Computed values

At the DFT-PBE level, TaSbO5 in Amm2 shows a V/N of 14.1 Å^3/atom.
According to PBEsol+D3, RbSn$_{2}$P$_{3}$O$_{12}$ in R$\bar{3}$ has a m$_{e}$* of 0.54 mₑ.
At the PET-MAD-S 1.6 (machine-learned potential) level, ordered InTe$_{0.5}$S$_{0.5}$ in P2$_{1}$/m shows a formation energy per atom of -0.48 eV per atom.
At the GW (G0W0@PBE) level, beta-cristobalite SiO2 in I-42d (+0.5% biaxial strain in the (001) plane) shows a calculated smallest valence-to-conduction band gap at the same k-point of 8.822 eV. When unstrained SiO2 (P42/mnm) is measured, the optical gap is 8.75 eV (single crystal, 290 K, optical absorption threshold).
According to DFT (r2SCAN), P$_{2}$Se$_{5}$ (diphosphorus pentaselenide) in Fdd2 (+2.4% biaxial strain in the (100) plane) has a calculated E$_{g}$ of 0.75 eV.
At the DFT-PBE level, PbTaSbO$_{6}$ in F$\bar{4}$3m shows a V/N of 14.0 Å^3/atom.
According to DFT (LDA), AlGaO$_{3}$ in R32 has a lowest q = 0 optical phonon frequency ν$_{opt}$ (minus sign if imaginary) of 189.8 cm⁻¹.
At the HSE06@PBE level, cubic cadmium difluoride (+1.6% biaxial strain in the (111) plane) shows a calculated smallest valence-to-conduction band gap at the same k-point of 5.383 eV. In experiments on unstrained CdF2 (Fm-3m), the smallest direct gap is 8.7 eV.
At the PET-OMAD-S (machine-learned potential) level, CsAu (caesium auride) in Pm$\bar{3}$m (-2.25% uniaxial strain along [111]) shows a strain energy per atom of 1.628 meV per atom and a uniaxial stress σ (positive in tension) of -0.666 GPa.
At the DFT-PBEsol level, ordered Sc$_{0.5}$In$_{0.5}$N in I4$_{1}$/amd (at 10 GPa) shows a V/N of 11.4 Å^3/atom.
According to DFT-PBEsol, BaSr2Ti3O9 in P-3m1 (remark: without LO-TO splitting) has a highest Γ-point phonon frequency of 796 cm⁻¹.
At the DFT-PBE level, Sn$_{3}$N$_{4}$ (tritin tetranitride) in I$\bar{4}$3d shows a V/N of 15.3 Å^3/atom.
At the PET-OMat-S (machine-learned potential) level, IrPdGe$_{2}$ in P2$_{1}$ shows a formation energy per atom of -0.25 eV per atom.
At the SevenNet-l3i5 (machine-learned potential) level, NiAs-type MoN in P63/mmc (+0.75% uniaxial strain along [0001]) shows a strain energy per atom of 0.968 meV per atom and a uniaxial stress σ (positive in tension) of 4.058 GPa.
At the HSE06@PBE level, InS (indium(II) sulfide) in R3m shows a calculated smallest valence-to-conduction band gap at the same k-point of 1.352 eV. Experimentally, InS (β, orthorhombic) has a smallest direct gap of 2.58 eV.
According to DFT-PBEsol, TaMoC$_{2}$ in P$\bar{3}$m1 has a cell parameter a of 2.976 Å, a cell parameter along the c axis of 5.668 Å, a density of 11.50 g cm⁻³ and an average distance from each atom to its closest neighbor of 2.216 Å.
According to DFT (r2SCAN), TlAuNBi in R3m (at 3 GPa) has a V/N of 22.6 Å^3/atom.
According to PET-OMat-S (machine-learned potential), ordered HfSi$_{0.75}$Ge$_{0.25}$ in P2/m has a V/N of 18.1 Å^3/atom.
According to MACE-MPA-0 (machine-learned potential), In2GaAlO6 in P-6m2 (+3.6% biaxial strain in the (0001) plane) has a strain energy per atom of 24.33 meV per atom and an average in-plane stress (σ$_{xx}$ + σ$_{yy}$)/2 (tensile > 0) of 8.729 GPa.
At the DFT (r2SCAN) level, AgNiCrO$_{4}$ in P2$_{1}$/m shows a maximum spin magnetic moment on a single atom of 1.640 Bohr magnetons.
According to WC, a sheet of TiSnS4 (+4.8% biaxial strain in its plane) has a calculated E$_{g}$ of 0.16 eV.
At the PET-MAD-S 1.6 (machine-learned potential) level, ZrTi$_{2}$VC$_{4}$ in Pmmm shows a Hill-averaged shear modulus G$_{H}$ of 166.1 GPa, a polycrystalline Young's modulus (Hill) of 404.2 GPa, an isotropic Poisson ratio (VRH) of 0.217, a speed of sound (longitudinal, polycrystalline) of 9.075 km/s, a shear sound speed (polycrystalline) of 5.456 km/s and a Debye characteristic temperature from elastic data of 816.9 K.
At the DFT (LDA) level, ordered Sr$_{0.5}$Ca$_{0.5}$O in R$\bar{3}$m (-2.4% uniaxial strain along [0001]) (remark: doubtful: the differences between the cells may be largely numerical noise or rounding) shows a directionally averaged hole effective mass (harmonic mean) of 0.812 mₑ.
At the DFT (LDA) level, TlPbCl$_{2}$Br in Pmma (at 6 GPa) shows a calculated smallest valence-to-conduction band gap at the same k-point of 1.619 eV.
At the GFN1-xTB (tight binding) level, PdNi$_{3}$Si$_{4}$ in Pm (+3% biaxial strain in the (001) plane) (remark: doubtful: it relaxed to a cell whose proportions differ from the given one's by over 8%) shows a strain energy per atom of 8.633 meV per atom and an average in-plane stress (σ$_{xx}$ + σ$_{yy}$)/2 (tensile > 0) of 3.292 GPa.
At the WC level, Sr$_{2}$MgB$_{2}$Se$_{6}$ in C2/m shows a calculated smallest valence-to-conduction band gap at the same k-point of 1.216 eV.
At the SevenNet-0 (machine-learned potential) level, MnTi$_{2}$S$_{2}$Se$_{2}$ in C2/m shows a V/N of 18.4 Å^3/atom.
At the PET-OMAD-S+D3(BJ) (machine-learned potential) level, LiAg$_{3}$O$_{2}$ in Ibam (+2.25% shear strain between [010] and [001]) shows a strain energy per atom of 0.585 meV per atom and a τ of 0.639 GPa.
At the DFT-PBE level, BaAl2SnO6 in R32 (at 4.5 GPa) shows a cell parameter a of 5.364 Å, a cell parameter along the c axis of 13.41 Å, a density of 6.052 g cm⁻³ and an average distance from each atom to its closest neighbor of 2.007 Å.
According to GW (G0W0@LDA), AlPO$_{4}$ (aluminium orthophosphate) in I$\bar{4}$ has a calculated smallest valence-to-conduction band gap at the same k-point of 9.084 eV.
According to rigid-ion Morse (force field), GeSi3O8 in C2/m (-1.6% biaxial strain in the (001) plane) has a lowest q = 0 optical phonon frequency ν$_{opt}$ (minus sign if imaginary) of 207.6 cm⁻¹.
According to DFT-PBEsol, In$_{2}$Al$_{3}$NAs$_{4}$ in R3m (on the lattice of In2Ga3NAs4) has a calculated E$_{g}$ of 0.00 eV.